crystal & symmetry & case & theory & calculated bandgap energy [eV] & lab value \\
\hline
orthorhombic ordered In0.25Al0.75N & Amm2 & ε_biax = +3% in the (001) plane, all other strains zero & HSE12 & 3.28 & - \\
rhombohedral Hf2V3Co & R-3m & ε_[11-20] = -1%, uniaxial & DFT-PBEsol & 0.00 & - \\
LaAgZn2 & R3m & - & rMS-RPBEl & 0.00 & - \\
orthorhombic TaTiCN & Pmn21 & - & DFT-HSE06 & 0.00 & - \\
hexagonal niobium monoselenide (NbSe) & P-6m2 & - & DFT-HSE06 & 0.00 & - \\
chalcopyrite zinc tin phosphide & I-42d & ε_[001] = +1.6%, uniaxial & rSCAN & 1.16 & unstrained ZnSnP2 (chalcopyrite, I-42d): band gap = 1.66 eV (at Γ) \\
cubic CoInSb & F-43m & - & DFT-HSE06 & 0.00 & - \\
tetragonal LaInAl2N4 & I-4 & - & DFT (LDA) & 0.94 & - \\
SrCd2Sn2 & I4/mmm & on the lattice of SrCd2Ge2 & WC & 0.00 & - \\
orthorhombic Cu3Ni3Sn2 & Fmmm & +3% equibiaxial strain in (100) & WC & 0.00 & - \\
rhombohedral strontium metasilicate (SrSiO3) & R3m & keeping the SrCO3 lattice & rev-vdW-DF2 & 1.82 & - \\
trigonal Cs2LiInCl6 & P-3m1 & - & HSEsol & 4.94 & - \\
orthorhombic MnNiO2 & Cmmm & pressure: 4 GPa & DFT-PBEsol & 0.00 & - \\
tetragonal Ta2Mo & P4/nmm & - & DFT (LDA) & 0.00 & - \\
Au2Ag3 & I4/mmm & at 3 GPa & DFT-PBEsol & 0.00 & - \\
orthorhombic InAl2B2N5 & Imm2 & - & SOGGA11 & 2.09 & - \\
tetragonal Ga2AlN3 & I-4m2 & ε_biax = -2.25% in the (110) plane, all other strains zero & DFT-HSE06 & 4.08 & Ga2AlN3 (alloy, P63mc): band gap = 4.09 eV (film, photoluminescence peak) \\
rhombohedral MgHg6Te7 & R3m & ε_[0001] = -1.6%, uniaxial & HISS & 0.52 & - \\
trigonal Pt3Cd2Cu & P-3m1 & - & HISS & 0.00 & - \\
orthorhombic gallium(II) sulfide (GaS) & Pnnm & ε_[100] = +1%, uniaxial & RS-DDH & 2.73 & unstrained GaS (phase not stated): band gap = 2.5 eV (indirect, bulk) \\
tetragonal AgAl3As2Te2 & P-4m2 & +1.6% equibiaxial strain in (100) & DFT-r2SCAN & 1.07 & - \\
orthorhombic MgScTiCSn & Pmmm & - & BEEF-vdW & 0.00 & - \\
chalcostibite CuSbS2 & Pnma & -1% uniaxial strain along [001] & DFT-PBEsol & 0.57 & unstrained CuSbS2 (Pnma): band gap = 1.5 eV (approximate) \\
tetragonal BaMgAg & P4/nmm & - & rVV10 & 0.00 & - \\